{"formula": "Ag2Au2SeS", "sg": "Pm", "xc": "PBEsol", "highest zone-centre vibration of the computed cell [cm⁻¹]": 316.5}
{"formula": "monoclinic Ga2TeSSe", "sg": "Cc", "xc": "HSE06", "volume [Å³ per atom]": 29.4}
{"formula": "LaAlPAs", "sg": "Cm", "xc": "evGW@r2SCAN", "calculated smallest direct gap [eV]": 0.867}
{"formula": "InGaPBi", "sg": "P3m1", "xc": "PBEsol", "formation energy [eV per atom]": -0.05}
{"formula": "rhombohedral YScAl2N4", "sg": "R3m", "xc": "r2SCAN", "lattice constant a [Å]": 3.109, "lattice constant c [Å]": 30.44, "density [g/cm³]": 4.769, "mean distance to the nearest neighbour [Å]": 2.170, "shortest distance from Al to its first shell of neighbours [Å]": 2.107, "longest distance from Al to its first shell of neighbours [Å]": 2.137}
{"formula": "Fr2AgBiBr5Cl", "sg": "I4mm", "xc": "r2SCAN", "mean electron effective mass [electron masses]": 0.31}
{"formula": "LiIrO2", "sg": "R-3m", "xc": "BEEF-vdW", "calculated smallest direct gap [eV]": 1.716}
{"formula": "orthorhombic WAl2", "sg": "Cmcm", "case": "3 GPa", "xc": "optB86b-vdW", "volume [Å³ per atom]": 14.8}
{"formula": "TbCo2Si2", "sg": "I4/mmm", "xc": "HSE06", "density of states within about 0.4 eV of the Fermi level [states/eV per atom]": 0.253, "spin polarisation near the Fermi level [%]": 4.02, "largest spin moment on one atom [μB]": 6.054}
{"formula": "Ta3AlC2", "sg": "P63/mmc", "case": "+0.5% uniaxial strain along [0001]", "xc": "r2SCAN+SOC", "volume [Å³ per atom]": 13.2, "measured": "unstrained Ta3AlC2 (P63/mmc): volume = 13.32 Å³/atom (293 K, diffraction)"}
{"formula": "GaBiS4", "sg": "Cmmm", "xc": "HSE06", "remark": "without LO-TO splitting", "highest zone-center phonon frequency [cm⁻¹]": 360}
{"formula": "tetragonal PtTeO4", "sg": "I-4", "xc": "PBEsol", "shear modulus (Hill average) [GPa]": 15.62, "Young's modulus (Hill average) [GPa]": 40.98, "elastic constant C11 [GPa]": 116.6, "elastic constant C12 [GPa]": 8.48, "elastic constant C13 [GPa]": 32.09, "elastic constant C33 [GPa]": 28.05}
{"formula": "tetragonal Co5Ni", "sg": "P4/mmm", "xc": "HSE06", "volume [Å³ per atom]": 11.3}
{"formula": "orthorhombic LaMnSi2", "sg": "Cmcm", "xc": "HSE06", "calculated band gap [eV]": 0.00}
{"formula": "tetragonal BaScF5", "sg": "P4/mmm", "xc": "GW (G₀W₀@PBE)", "calculated band gap [eV]": 9.08}
{"formula": "cubic LaZn4Pd", "sg": "F-43m", "xc": "HSE06", "remark": "without LO-TO splitting", "highest zone-center phonon frequency [cm⁻¹]": 230}
{"formula": "monoclinic Cd3In3P3Se2S", "sg": "Cm", "xc": "MACE-MPA-0 (machine-learned potential)", "highest zone-centre vibration of the computed cell [cm⁻¹]": 311.9, "energy of mixing from CdInPS and CdInPSe in the R3m structure [meV/atom]": -1.918}
{"formula": "tetragonal Nb5Fe", "sg": "P4/mmm", "case": "biaxial ε∥ = +1.6%, (001) plane", "xc": "r2SCAN", "density of states within about 0.2 eV of the Fermi level [states/eV per atom]": 1.069, "spin polarisation near the Fermi level [%]": 6.21, "largest spin moment on one atom [μB]": 2.258, "energy relative to the unstrained cell [meV/atom]": 6.113, "mean in-plane stress, positive in tension [GPa]": 3.594}
{"formula": "In3AlNAs3", "sg": "Cm", "xc": "r2SCAN", "lowest optical phonon at the zone centre (negative if imaginary) [cm⁻¹]": -28.88}
{"formula": "cubic Rb2SiCl6", "sg": "Fm-3m", "xc": "PBEsol", "static dielectric constant": 6.1}
{"formula": "orthorhombic Ru2IrCuAl2", "sg": "F222", "xc": "LDA", "calculated band gap [eV]": 0.00}
{"formula": "orthorhombic SrGe4Se5", "sg": "Immm", "xc": "HSE06", "formation energy [eV per atom]": -0.52}
{"formula": "rhombohedral ordered Al0.25Sc0.25In0.5N", "sg": "R-3m", "xc": "PBEsol", "long-wavelength refractive index (mean over directions)": 2.899}
{"formula": "MgZn4S3Te2", "sg": "I-4m2", "xc": "PET-OMat-S (machine-learned potential)", "remark": "without LO-TO splitting", "highest zone-center phonon frequency [cm⁻¹]": 331}